First-principles data

Task: estimate the DFT-r2SCAN result for tetragonal Co3ZrV2 (P4/mmm, no. 123) (remark: doubtful).
Answer: atomic volume 13.4 A^3/atom

Q: What does DFT-r2SCAN give for tetragonal Zn12AuPtSr2 (I4/mmm, no. 139)?
A: The atomic volume is 19.2 A^3/atom.

Task: estimate the HSE06+D3 result for S (C2/c) (at 4 GPa).
Answer: atomic volume 21.5 A^3/atom
As measured, S (Fddd) at ambient pressure has a volume of 25.52 Å³/atom (diffraction).

Task: estimate the DFT-PBEsol result for MoNi3 (R-3m).
Answer: atomic volume 11.8 A^3/atom
When MoNi3 (Pmmn) is measured, the volume is 11.90 Å³/atom (diffraction).

Q: What does MACE-MPA-0+D3(BJ) (machine-learned potential) give for Ag3AsO3 (R3c) (-0.75% biaxial strain in the (0001) plane)?
A: The atomic volume is 13.8 A^3/atom.

Task: estimate the PET-OMat-S (machine-learned potential) result for monoclinic Bi2PtPdO8 (P2/m, no. 10).
Answer: atomic volume 13.4 A^3/atom

Q: What does DFT (LDA) give for trigonal CdMgSe2 (P-3m1, no. 164)?
A: The atomic volume is 21.1 A^3/atom.

Q: What does DFT (LDA) give for D019 SnV3?
A: The atomic volume is 14.6 A^3/atom.
When it is measured, the volume is 15.99 Å³/atom (diffraction).